Simulation summary

polar o-HfO2 co-doped on the cation sublattice with Lu (12.5%) and Ta (12.5%), stress-free, one quasi-random Hf24Lu4Ta4O64 cell by LDA (remark: not checked against measurements) -> a 5.185 Å, b lattice parameter 4.983 Å, c 5.006 Å
wurtzite AlN with Li on 4.17% of the cation sites and Ti on 8.33% of the cation sites, stress-free, one quasi-random Al42Ti4Li2N48 cell by r²SCAN+rVV10 (remark: not checked against measurements) -> a 3.128 Å, c 4.975 Å
polar orthorhombic Hf0.5Zr0.5O2 (space group 29) with a cation-site Ce fraction of 6.25%, (111) film at +1% biaxial strain, one quasi-random Hf15Zr15Ce2O64 cell by r²SCAN (remark: not checked against measurements) -> a 5.307 Å, b lattice parameter 5.103 Å, c 5.125 Å
rutile TiO2 with 1 Ti replaced by Sc and 1 by Sb in a supercell of 8 formula units, lowest arrangement found, stress-free, space group C2/m, the ideal rutile cell's axes a ≤ b by r²SCAN+rVV10 (remark: not checked against measurements) -> lattice constant a 4.623 Å, b-axis lattice constant 4.623 Å, lattice constant c 3.013 Å, cell volume divided by the number of formula units 32.19 Å3, maximum deviation of the cell angles from 90° 0.2 °
wz-AlN alloyed with P at an anion fraction of 8.33%, stress-free, Al48P4N44 cell by GGA-PBEsol (remark: not checked against measurements) -> a 3.174 Å, c 5.076 Å
IrIn3 (Pnma), axes c < a < b by r²SCAN -> lattice constant a 7.483 Å, b lattice parameter 8.358 Å, lattice constant c 5.350 Å [lab value: a = 7.456, b = 8.314, c = 5.313 Å (single crystal, 295 K, single-crystal X-ray diffraction, on the paper's own axes)]
LaZnSn (#194) by r²SCAN -> lattice constant a 4.582 Å, lattice constant c 17.363 Å
layered hexagonal Al0.67Sc0.33N alloyed with Y (8.33% of the cation sublattice), flat layers imposed, stress-free, one quasi-random Al28Sc16Y4N48 cell by r²SCAN+rVV10 (remark: not checked against measurements) -> a 3.487 Å, c 4.376 Å
w-Al0.67Sc0.33N:(Mg,O) with Mg substituting 4.17% of cations and O substituting 4.17% of anions, stress-free, one quasi-random Al30Sc16Mg2N46O2 cell by GGA-PBEsol (remark: not checked against measurements) -> a 3.288 Å, c 4.931 Å
zinc blende Al0.67Sc0.33N with Zn on 6.25% of the cation sites and compensating vacancies on 2.08% of the N sites, stress-free, one quasi-random Al29Sc16Zn3N47 cell by LDA (remark: not checked against measurements) -> a 4.504 Å
polar o-ZrO2 co-doped on the cation sublattice with Y (12.5%) and Nb (12.5%), stress-free, one quasi-random Zr24Y4Nb4O64 cell by r²SCAN (remark: not checked against measurements) -> a 5.304 Å, b lattice parameter 5.087 Å, c 5.118 Å
MoSi2-type Ti2Zn by r²SCAN -> lattice constant a 3.022 Å, lattice constant c 10.562 Å [lab value: a = 3.036, c = 10.678 Å (C11_b (MoSi2 type))]
GaN (wurtzite), Li content 12.5% and P content 12.5% of cation sites, stress-free, one quasi-random Ga36Li6P6N48 cell by GGA-PBEsol (remark: not checked against measurements) -> a 3.156 Å, c 5.163 Å
GaN (wurtzite), Sr content 8.33% and Sn content 8.33% of cation sites, stress-free, one quasi-random Ga40Sr4Sn4N48 cell by LDA (remark: not checked against measurements) -> a 3.242 Å, c 5.251 Å
LiC6 (#191) by RPBE -> lattice constant a 4.3426 Å, lattice constant c 3.8658 Å [lab value: a = 4.32, c = 3.7 Å (in situ neutron powder diffraction)]
zinc blende AlN with Zn on 8.33% of the cation sites and Ta on 4.17% of the cation sites, stress-free, one quasi-random Al42Zn4Ta2N48 cell by GGA-PBEsol (remark: not checked against measurements) -> a 4.413 Å